Simulation summary

Compound, Symmetry, Case, Method, Remark, Computed band gap Eg [eV], expt.
rhombohedral lithium copper hafnium bromide (LiCuHfBr6), "R3, No. 146", -, OFR2, doubtful: the cell isn't fully relaxed, 1.93, -
orthorhombic lutetium indium gallium nitride (LuIn2Ga2N5), "Imm2, No. 44", -, DFT-r2SCAN, -, 0.87, -
orthorhombic laughing gas, "Pnma, No. 62", at a pressure of 2 GPa, PBEsol+D3(BJ), -, 5.61, -
hexagonal lanthana, -, -, DFT-r2SCAN, -, 4.23, band gap 6.0 eV
trigonal cesium potassium iodide (CsK2I3), "P-3m1, No. 164", -, PBEsol0, -, 5.50, -
ZrHf2W, P4/mmm, -, DFT-PBEsol, -, 0.00, -
monoclinic AlInS6Si2, "Cm, No. 8", +1.2% [100] uniaxial strain, HISS, -, 2.25, -
rhombohedral CNNaO, "R3m, No. 160", -, WC, -, 4.54, -
half-Heusler yttrium platinum antimonide, -, -2.25% [111] uniaxial strain, LDA (VWN), doubtful: the gap is so narrow that the bands may be crossed or inverted, 0.10, unstrained YPtSb (F-43m): band gap 0.16 eV (high-temperature resistivity)
monoclinic rubidium calcium thorium sulfide (Rb2CaThS4), "P2/m, No. 10", -, DD-r²SCANH+SOC, -, 4.12, -
triclinic hafnium zirconium oxide (Hf3ZrO8), "P1, No. 1", -, DFT-r2SCAN, -, 4.42, -
hexagonal BrCl2K, "P6_3/mmc, No. 194", -, mTASK, -, 3.58, -
rhombohedral strontium lanthanum niobium oxide (Sr2LaNbO6), "R-3, No. 148", keeping the Ba2LaNbO6 lattice, mBEEF, -, 3.80, -
MgZr2C, R-3m, on the lattice of MgTi2C, PBEsol+SOC, -, 0.00, -
tetragonal CuO2Sr, -, "uniaxial [110] strain of +3.6%, laterally clamped", HISS, -, 0.00, "CuO2Sr (Cmcm): optical gap 1.42 eV (roughly, for light polarised along the Cu–O chains, at 300 K, by optical absorption and photoreflectance, on a single crystal)"
tetragonal cesium magnesium iodide (Cs2MgI4), "I4/mmm, No. 139", -, DD-PBE0+SOC, -, 4.44, -
YSbO2S, P3m1, -, DFT-HSE06, -, 2.76, -
orthorhombic zirconium germanate, "Cmmm, No. 65", +0.75% (001) biaxial strain, DFT-HSE06, -, 3.10, -
rhombohedral intermetallic NbRu3, "R-3m, No. 166", -, HSEsol, -, 0.00, "NbRu3 (phase not stated): band gap 0 eV (a metal, no gap)"
hexagonal intermetallic HfCuNiAl, "P6_3mc, No. 186", -, DFT-HSE06, -, 0.00, -
trigonal K4SSe3, "P3m1, No. 156", -, DFT-HSE06, -, 2.08, -
orthorhombic intermetallic YNi3Al2, "Cmmm, No. 65", keeping the YNi3Ga2 lattice, DFT-r2SCAN, -, 0.00, -
cubic intermetallic TiVZn4, "F-43m, No. 216", -, PBEsol+DMFT, not the ground state, 0.00, -
tetragonal niobium gallium antimonide (Nb2GaSb3), "P-4m2, No. 115", -, DFT-HSE06, -, 0.00, -
tetragonal intermetallic W5Mo3, "P-4m2, No. 115", -, r²SCAN+SOC, -, 0.00, -
tetragonal thallium niobate, "P4mm, No. 99", -, DFT-HSE06, -, 3.02, -
MgCdCu2, I4/mmm, on the lattice of MgAgCu2, HISS+SOC, -, 0.00, -
tetragonal Hf2O8SiTi, "I-4m2, No. 119", at a pressure of 9 GPa, DFT-HSE06, -, 5.67, -
trigonal sodium thorium arsenide (Na2ThAs2), "P-3m1, No. 164", keeping the Na2ThP2 lattice, DD-r²SCANH, -, 2.09, -
CsAgH4N2, Pm, -, HSE12, -, 2.76, -
monoclinic Cd2Cs2Po2S, "C2/m, No. 12", -, DFT-HSE06, -, 1.72, -
Fe3CoB2, Fmm2, -, DFT-PBEsol, -, 0.00, -